DFT results

HSE06 predicts that KNaCeCl6 (Cm) (remark: doubtful: it includes the strain energy of another functional's geometry) has a heat of formation of -2.08 eV per atom. v2-sregTM gives ZrIrGa₅ (P4/mmm) (ε_biax = -2% in the (001) plane) a N(E) within ~0.2 eV of E_F of 0.349 states/eV per atom. PBEsol gives Cr₄AlGa (P4/nmm) a bulk modulus K of 206 GPa. PBEsol+DMFT gives HfZr₃Co₄ (Pmmm) a calculated bandgap of 0.00 eV. EAM (force field) predicts that Pt₃Ag₇ (Amm2) has an average volume per atom of 15.9 Å³/atom. HSE06+D3 gives InGaAlTe₃ (Cm) (ε_biax = +0.8% in the (001) plane) a calculated bandgap of 1.84 eV. CHGNet 0.3.0 (machine-learned potential) gives NbWFe₂Co₈ (P4̄m2) (ε_biax = +1.5% in the (100) plane) an energy relative to the unstrained structure of 5.478 meV per atom and an average in-plane stress (σ_xx + σ_yy)/2 (tensile > 0) of 4.883 GPa. r2SCAN+D3(BJ) predicts that CSe2 (P42/mnm) (remark: doubtful) has a lattice parameter along the a axis of 5.785 angstrom and a cell length c of 5.557 angstrom. r2SCAN gives WAu₄ (I4/m) (-2% axial strain in the [100] direction) a calculated bandgap of 0.00 eV. PET-OMat-S (machine-learned potential) gives SnSi₃C₂Ge₂ (Cm) (remark: without LO-TO splitting) an ω_max(Γ) of 751 cm⁻¹. vdW-DF gives Co₅Ag₃ (P3m1) (spin polarisation off) a N(E) within ~0.2 eV of E_F of 2.193 states/eV per atom. r2SCAN predicts that In₆AlP₇ (R3m) has an average electron effective mass of 0.10 m_0. r2SCAN predicts that cubic K2SnCl6 (Fm-3m) (+1% biaxial strain in the (001) plane) has an average volume per atom of 28.0 Å³/atom. In the lab, unstrained K2SnCl6 (Fm-3m) shows a volume of 27.45 Å³/atom (diffraction). HSE06 gives Sn₂BiScSe₂S₃ (Cm) an average volume per atom of 27.1 Å³/atom. PET-OMat-S (machine-learned potential) gives RbVS₂O₈ (C2/m) a lowest zone-center optical phonon frequency (negative if imaginary) of 56.70 cm⁻¹. HSE06 predicts that Cs₂AgBiCl₆ (P4/mmm) (P4/mmm-type order, 67% pairs of dissimilar atoms) (remark: doubtful: it includes the strain energy of another functional's geometry) has a total energy with respect to the Fm3̄m-ordered phase of 45.23 meV per atom. HSEsol gives RbGaBiH (P3m1) a calculated bandgap of 0.39 eV. PBEsol predicts that Eu₂AgAuAs₂ (P6̄m2) has an average volume per atom of 22.4 Å³/atom. r2SCAN+D4 predicts that C₈H₂₆Al₂N₄ (P1̄) (pressure: 3 GPa) (remark: doubtful: the cell isn't fully relaxed) has an average volume per atom of 7.0 Å³/atom. MACE-MPA-0 (machine-learned potential) gives CsFeSb (P4/nmm) (remark: doubtful: it relaxed to a cell whose proportions differ from the given one's by over 8%) an average volume per atom of 36.4 Å³/atom. MACE-MPA-0 (machine-learned potential) predicts that Ti₃VRu₂Si₄ (Amm2) (+1.5% axial strain in the [010] direction) (remark: doubtful: it relaxed to a cell whose proportions differ from the given one's by over 8%) has an energy relative to the unstrained structure of 2.331 meV per atom and a longitudinal stress in uniaxial tension (+) or compression (−) of 3.459 GPa. PET-OMat-S (machine-learned potential) predicts that AgHg₂AlS₄ (I4̄2m) has an isotropic shear modulus μ (Hill approximation) of 18.36 GPa, a Young's modulus (Voigt–Reuss–Hill average) of 49.60 GPa, a C11 of 71.19 GPa, a C12 of 48.79 GPa, a C13 of 48.05 GPa and a C33 of 67.40 GPa. PBEsol gives KLaI₄ (P4/mmm) a lowest zone-center optical phonon frequency (negative if imaginary) of 28.71 cm⁻¹, an average high-frequency dielectric constant of 4.453 and a directionally averaged long-wavelength refractive index of 2.110. SevenNet-0 (machine-learned potential) predicts that Hf₅ZrSn₂Ge (Amm2) (-2.4% axial strain in the [010] direction) has an average volume per atom of 21.6 Å³/atom.